Simulation summary

Q: What does MACE-MPA-0+D3(BJ) (machine-learned potential) give for C4H6N4O4 [R-3] (external pressure of 6 GPa)?
A: The mean atomic volume is 8.0 Å3/atom.
When C4H6N4O4 (R-3) at ambient pressure is measured, the volume is 9.41 Å³/atom (293 K, diffraction).

Task: estimate the r2SCAN meta-GGA result for Na2NbVS4 [P-6m2].
Answer: mean atomic volume 17.2 Å3/atom

Q: What does r2SCAN meta-GGA give for YZr8 [P6/mmm]?
A: The mean atomic volume is 24.0 Å3/atom.

Q: What does rev-vdW-DF2 give for Mo2O2ICl7 [P1] (external pressure of 2 GPa)?
A: The mean atomic volume is 21.8 Å3/atom.

Q: What does r²SCAN+D3(BJ) give for Hf3NbS8 [R-3m]?
A: The mean atomic volume is 21.9 Å3/atom.

Q: What does DFT (PBEsol) give for CrAl3 [I4/mmm] (uniaxial strain ∥ [001]: -1%) (remark: not the ground state)?
A: The mean atomic volume is 14.3 Å3/atom.

Task: estimate the HSE03 result for FeAu2In [Pmmm] (uniaxial strain ∥ [100]: +1.5%) (remark: doubtful: it relaxed to a cell whose proportions differ from the given one's by over 8%).
Answer: mean atomic volume 17.9 Å3/atom

Q: What does DFT (PBEsol) give for TaNiGa [P-62m] (-1% isotropic strain within the (0001) plane)?
A: The mean atomic volume is 13.8 Å3/atom.

Q: What does DFT (PBEsol) give for LiCrSe2 [R-3m]?
A: The mean atomic volume is 17.8 Å3/atom.

Task: estimate the rVV10 result for ZrSnTeS2Se [Cm].
Answer: mean atomic volume 27.4 Å3/atom

Q: What does HSE06 hybrid DFT give for IrAl8 [I4/mmm] (-0.75% isotropic strain within the (110) plane)?
A: The mean atomic volume is 15.2 Å3/atom.

Q: What does r²SCAN+rVV10 give for Ru4Co5 [I4/mmm]?
A: The mean atomic volume is 12.2 Å3/atom.

Task: estimate the rev-vdW-DF2 result for Hf3S4SeTe [P3m1] (+0.8% isotropic strain within the (0001) plane).
Answer: mean atomic volume 23.9 Å3/atom

Task: estimate the r2SCAN meta-GGA result for IrCo2NiGa4 [R-3m].
Answer: mean atomic volume 12.5 Å3/atom

Q: What does rVV10 give for C10H6Tl2F4N4 [C2/m]?
A: The mean atomic volume is 12.4 Å3/atom.

Q: What does DFT (PBEsol) give for Hf2Nb2WC5 [R3m] (R3m-ordered, unlike-pair fraction 20%)?
A: The mean atomic volume is 11.3 Å3/atom.